{"compound": "Nb2VSi2", "space_group": "P4/mbm, #127", "system": "neutral Va_Si defect, 30-atom supercell", "method": "r²SCAN", "average DOS within approximately ±0.4 eV of the Fermi level [states/eV per atom]": 0.582}
{"compound": "4H-NbSe2", "system": "Cl_Se defect (site 1 of 4), 1 out of 24", "method": "r2SCAN+D3(BJ)", "average DOS within approximately ±0.4 eV of the Fermi level [states/eV per atom]": 0.705}
{"compound": "Al3C", "space_group": "R-3m", "system": "Si substituting for Al (12-fold site), 1 in 21", "method": "HSEsol", "average DOS within approximately ±0.4 eV of the Fermi level [states/eV per atom]": 0.191}
{"compound": "Y3ZrO", "space_group": "R-3m, #166", "method": "GGA-PBEsol", "average DOS within approximately ±0.4 eV of the Fermi level [states/eV per atom]": 1.092}
{"compound": "Sr2PdCuAs2", "space_group": "P-6m2, #187", "system": "neutral As_Cu defect, 24-atom supercell", "method": "HSEsol", "remark": "doubtful", "average DOS within approximately ±0.4 eV of the Fermi level [states/eV per atom]": 0.137}
{"compound": "Ni4BC", "space_group": "I422", "method": "HSE", "average DOS within approximately ±0.4 eV of the Fermi level [states/eV per atom]": 0.329}
{"compound": "Pt3Ag", "space_group": "P-6m2, #187", "system": "neutral Va_Pt defect (next to 3 Ag and 9 Pt), 36-atom supercell", "method": "N12", "average DOS within approximately ±0.4 eV of the Fermi level [states/eV per atom]": 1.155}
{"compound": "C38-type MnAlGe", "method": "HSE", "average DOS within approximately ±0.4 eV of the Fermi level [states/eV per atom]": 0.308, "spin polarisation of the electronic states near the Fermi level [%]": -34.20, "maximum site-projected spin moment [μ_B]": 3.508, "experiment": "ordered moment = 1.4 μB (powder, for Mn, neutron diffraction)"}
{"compound": "ordered TiTaGe1.5Si2.5", "space_group": "C2, #5", "method": "GGA-PBEsol", "average DOS within approximately ±0.4 eV of the Fermi level [states/eV per atom]": 0.316}
{"compound": "MgSc2Co", "space_group": "P4/mmm, #123", "method": "HSE", "remark": "doubtful: the average over energy may be far from the value at the Fermi level itself, and can even change the other way", "average DOS within approximately ±0.4 eV of the Fermi level [states/eV per atom]": 0.300, "spin polarisation of the electronic states near the Fermi level [%]": 62.67}
{"compound": "TiCoAgAl", "space_group": "P4mm, #99", "method": "mBEEF", "average DOS within approximately ±0.4 eV of the Fermi level [states/eV per atom]": 0.844}
{"compound": "Sc3C2Sb", "space_group": "P63/mmc, #194", "method": "r2SCAN+SOC", "average DOS within approximately ±0.4 eV of the Fermi level [states/eV per atom]": 0.525}